First-principles data

formula; symmetry; case; theory; remark; result; experiment
BiSbSeTe2; -; ultrathin sheet; rSCAN; doubtful; electron affinity 4.49 eV; -
Zn4Ta2O9; P-3c1; -1.5% biaxial strain in the (0001) plane; DFT-r2SCAN; -; volume 10.8 Å³/atom; -
cubic ordered AlSb0.25As0.75; P-43m; +1.5% equibiaxial strain in (001); DFT-PBE; -; computed band gap 0.62 eV; -
cubic ordered Mg0.75Zn0.25S; Pm-3m; -0.75% equibiaxial strain in (001); DFT-PBE; -; computed smallest direct gap 0.385 eV; -
rhombohedral Ta2LiNaO6; R32; -; SevenNet-l3i5 (machine-learned potential); without LO-TO splitting; top optical phonon 899 cm-1; -
monoclinic Ni4EuBaP4; C2/m; -; PET-OMat-S (machine-learned potential); -; "shear modulus (Hill average) 29.35 GPa; Young's modulus (Hill average) 77.49 GPa"; -
monoclinic SbB2N3; C2/m; -; rev-vdW-DF2; -; "density 4.121 g/cm³; mean distance to the nearest neighbour 1.556 Å; lattice constant a 14.04 Å; lattice constant b 2.716 Å; lattice constant c 9.051 Å; β of the conventional cell 120.1 °"; -
Hf2ZrSiO8; Cm; at 2.5 GPa; DFT-PBE; -; computed band gap 3.48 eV; -
CdHgZn3S5; R3m; -; DFT-PBEsol; -; computed band gap 0.72 eV; -
CsCl-type CuTi; -; -; DFT-PBE; doubtful: it includes the strain energy of another functional's geometry; energy of formation -0.03 eV/atom; CuTi (P4/nmm): formation enthalpy -22.2 kJ/mol (powder, calorimetry)
tetragonal InSc2YN4; I-4m2; -; r2SCAN+D3(BJ); doubtful; "mean electronic relative permittivity 8.870; long-wavelength refractive index (mean over directions) 2.978"; -
RuNbSb half-Heusler; -; -; DFT-PBE; -; lowest optical phonon at the zone centre (negative if imaginary) 180.2 cm⁻¹; -
TiSi3C4; P-4m2; -1.2% uniaxial strain along [001]; GFN1-xTB (tight binding); -; "energy relative to the unstrained cell 0.908 meV/atom; uniaxial stress, positive in tension -2.120 GPa"; -
hexagonal CoTa; P-6m2; -; DFT-PBEsol; -; volume 14.1 Å³/atom; -
trigonal SnP; P-3m1; -; PET-OMAD-S (machine-learned potential); -; volume 24.7 Å³/atom; -
θ-Al2O3; C2/m; -; DFT-PBE; -; "lattice constant a 11.93 Å; lattice constant b 2.941 Å; lattice constant c 5.671 Å; density 3.509 g/cm³; mean distance to the nearest neighbour 1.803 Å; β of the conventional cell 104.0 °"; a = 11.854, b = 2.904, c = 5.622 Å (neutron powder diffraction, on the paper's own axes), density 3.69 g/cm³ (θ)
wurtzite CdS; P63mc; -; DFT (LDA); doubtful: it includes the strain energy of another functional's geometry; energy relative to the zinc blende structure -0.68 meV/atom; -
trigonal Zn3CdS2Se2; P3m1; (0001) plane strained biaxially by -3.6%, remaining dimensions unchanged; DFT-PBE; -; "mean distance to the nearest neighbour 2.388 Å; shortest distance from Cd to its first shell of neighbours 2.500 Å; longest distance from Cd to its first shell of neighbours 2.569 Å"; -
trigonal Ga2YN3; P3m1; -; DFT-PBE; -; energy of formation -0.61 eV/atom; -
rhombohedral Al3InMg2O8; R-3m; -3% equibiaxial strain in (10-10); DFT-PBEsol; -; "lattice constant c 14.40 Å; density 4.433 g/cm³; mean distance to the nearest neighbour 1.920 Å; shortest distance from O to its first shell of neighbours 1.884 Å; longest distance from O to its first shell of neighbours 2.112 Å; strain normal to the (10-10) plane 2.444 %"; -
Pd4Se; P-421c; +0.5% biaxial strain in the (001) plane; DFT-r2SCAN; -; strain normal to the (001) plane -0.672 %; -
hexagonal Co3VYC; P6/mmm; -; DFT-PBE; -; "lattice constant a 5.075 Å; lattice constant c 6.650 Å"; -
monoclinic PtSnS4; P2/m; +1% equibiaxial strain in (100); GW (G0W0 from PBE); -; computed smallest direct gap 1.544 eV; -
trigonal PtSTe; P3m1; pressurized to 0.5 GPa; r2SCAN+D3(BJ); -; "lattice constant a 3.822 Å; lattice constant c 4.885 Å; density 9.533 g/cm³; mean distance to the nearest neighbour 2.537 Å; shortest distance from S to its first shell of neighbours 2.496 Å; longest distance from S to its first shell of neighbours 2.496 Å"; -